Calculations on hexagonal ZrLa$_2$N$_2$S$_2$ in No. 187 with GGA-PBEsol (remark: doubtful: the gap is so narrow that the bands may be inverted) yield a CBM effective mass of 0.20 m_e.
When unstrained NiSb (P63/mmc) is measured, the volume is 17.28 Å³/atom (diffraction). With r²SCAN, we obtain for breithauptite (nickel monoantimonide) (under uniaxial strain of +1% in the [0001] direction) a volume per atom of 17.2 Å³ per atom.
Calculations on orthorhombic GaIn$_3$N$_3$As in No. 38 (shear strain of +1.5% between the [001] and [100] directions) with SevenNet-l3i5 (machine-learned potential) yield a ΔE vs. the undeformed cell of 0.559 meV/atom and a shear component of the stress tensor of 0.674 GPa.
Calculations on rhombohedral ordered Ge$_{0.2}$Si$_{0.8}$C in No. 160 (constrained to the SnSi$_4$C$_5$ lattice) with WC yield a directional harmonic mean hole mass ⟨1/m$_h$*⟩⁻¹ of 0.485 m_e.